DFT results

zincblende magnesium sulfide; DFT-PBEsol (remark: without LO-TO splitting); maximum zone-center phonon frequency (no LO-TO splitting) 334 1/cm; vs observed: MgS (Fm-3m): highest zone-centre phonon = 240 cm⁻¹ (infrared spectroscopy)
ordered GaAs0.875Sb0.125 in P-4m2; DFT (r2SCAN); lowest optical phonon frequency at Γ (imaginary shown as negative) 68.29 1/cm; isotropic average of the lattice thermal conductivity tensor at 300 K 27.85 W/m-K; in-plane (⊥ c) lattice thermal conductivity at 300 K 27.70 W/m-K; κL,c(300 K) 28.14 W/m-K; orientation-averaged phonon thermal conductivity at 300 K for isotopically pure material 28.38 W/m-K